Simulation summary

Measurements on PtSb2 (Pa-3) find a volume of 22.28 Å³/atom (diffraction). PtSb2 (Pnnm) was studied in r²SCAN+rVV10, where its volume equals 23.6 Å³ per atom. Sc2PtGe (P21/m) was studied in r2SCAN meta-GGA, where its volume equals 19.1 Å³ per atom.